The (010) surface plane of monoclinic platinum nickel silicide (PtNi3Si4) (P21/m) (3.4 Å film) was studied in HSE06, where its computed bandgap energy equals 0.0 eV. Within HSE06, orthorhombic Cs-Mg-Sn compound Cs2MgSn (Cmcm) is found to have a computed bandgap energy of 0.7 eV. tetragonal Fe-Co-Ga compound FeCo3Ga2(101) (P4/mmm) (8.1 Å film) was studied in PBEsol+DMFT, where its computed bandgap energy equals 0.0 eV. Within HSE06, C40 TaSi2 is found to have a computed bandgap energy of 0.0 eV. In the lab, TaSi2 (P6422) shows a band gap of 0 eV (a metal, no gap). The (010) surface plane of orthorhombic rubidium lithium arsenide (Rb2LiAs) (Cmcm) (16.4 Å film) was studied in PBEsol (remark: doubtful: the gap is so narrow that the bands may be crossed or inverted), where its computed bandgap energy equals 0.1 eV. tetragonal Ti-Fe compound Ti2Fe(110) (I4/mmm) (12.5 Å film) was studied in HSE06, where its computed bandgap energy equals 0.0 eV. Within HSEsol, the (10-10) surface of Sc3GaO (P63/mmc) (10.5 Å film) is found to have a computed bandgap energy of 0.0 eV. orthorhombic CsHO (Pnma) was studied in HSE06, where its computed bandgap energy equals 5.2 eV. monoclinic strontium copper bismuth sulfide (SrCuBiS3) (P21/m) was studied in PBEsol, where its computed bandgap energy equals 1.0 eV. Within HISS+SOC, monoclinic In-Ga-Bi compound In6Ga2Bi(110) (C2/m) (8.5 Å film) is found to have a computed bandgap energy of 0.0 eV. The (11-20) surface plane of rhombohedral magnesium cadmium zinc telluride (MgCdZn2Te4) (R3m) (4.4 Å film) was studied in HSE06, where its computed bandgap energy equals 3.2 eV. Within HSE06, tetragonal Al2BP2As(100) (I-4m2) (5.5 Å film) is found to have a computed bandgap energy of 0.0 eV. trigonal Rh-Co compound Rh7Co2 (P-31m) was studied in r²SCAN (remark: not the ground state), where its computed bandgap energy equals 0.0 eV. Within LDA, the (110) surface of TaAu5 (P4/mmm) (8.2 Å film) is found to have a computed bandgap energy of 0.0 eV. Within optPBE-vdW, the (010) surface plane of orthorhombic scandium cobalt selenide (Sc7Co2Se2) (Imm2) (13.8 Å film) is found to have a computed bandgap energy of 0.0 eV. The (001) surface of Sr3Au2Sn2 (C2/m) (22.7 Å film) was studied in HSE06, where its computed bandgap energy equals 0.0 eV. A nanosheet of rhombohedral GaSF (R3m) (4 layers) was studied in HISS, where its computed bandgap energy equals 0.0 eV. A nanosheet of monoclinic ZrS2I2 (C2/m) (2 layers) was studied in HISS+SOC, where its computed bandgap energy equals 2.6 eV. A nanosheet of rhombohedral As2SSe2 (R-3m) (1 layer) was studied in r2SCAN+D3(BJ), where its computed bandgap energy equals 1.0 eV. When bulk As2SSe2 (amorphous) is measured, the optical gap is 1.62 eV (298 K, photon energy where absorption coefficient is about 8 cm-1, optical transmission). monoclinic Y-Ni-Zn compound YNiZn3(001) (P21/m) (13.0 Å film) was studied in HSE06, where its computed bandgap energy equals 0.0 eV. The (010) surface plane of monoclinic yttrium hafnium nitride (Y2Hf2N3) (C2/m) (8.4 Å film) was studied in PBEsol, where its computed bandgap energy equals 0.0 eV. The (110) surface plane of orthorhombic lead zirconium fluoride (PbZrF6) (Cmme) (6.2 Å film) was studied in HSE06, where its computed bandgap energy equals 6.8 eV. tetragonal EuOBr(100) (P4/nmm) (9.9 Å film) was studied in HSE06 (remark: doubtful), where its computed bandgap energy equals 1.9 eV. The (11-20) surface plane of trigonal mercury zinc telluride (Hg2ZnTe3) (P3m1) (4.5 Å film) was studied in HSE12s, where its computed bandgap energy equals 2.3 eV.